DFT results

compound	symmetry	case	method	remark	maximum zone-center phonon frequency (no LO-TO splitting) [1/cm]	experiment
CdHg₃S₅Zn	R3m, no. 160	P = 1 GPa	PET-OMat-S (machine-learned potential)	without LO-TO splitting	308	-
BiSbSe₂Te	P2₁/m, no. 11	P = 2 GPa	r2SCAN+D3(BJ)	without LO-TO splitting	192	BiSbSe2Te (alloy, R-3m) at ambient pressure: highest zone-centre phonon = 186.6 cm⁻¹ (5 K, Raman)
AsB₃PSb	P3m1, no. 156	-	PBEsol	without LO-TO splitting	778	-
CuNb₆Ni₂Pt₃	C2/m, no. 12	P = 20 GPa	PET-OMAD-S (machine-learned potential)	without LO-TO splitting	304	-
γ-Si3N4	Fd-3m	-	non-SCC DFTB (tight binding)	without LO-TO splitting	804	Si3N4 (P63/m): highest zone-centre phonon = 1047 cm⁻¹ (Raman)
half-Heusler BiHfRh	-	-	LDA	without LO-TO splitting	193	-
wurtzite BP	-	under uniaxial strain of -3.6% in the [0001] direction	LDA	without LO-TO splitting	858	unstrained BP (zinc blende, F-43m): highest zone-centre phonon = 794 cm⁻¹ (300 K, Raman scattering)
AlMoZn₂	P4/mmm, no. 123	[100], [001] shear strain component = +3%	HISS	without LO-TO splitting	342	-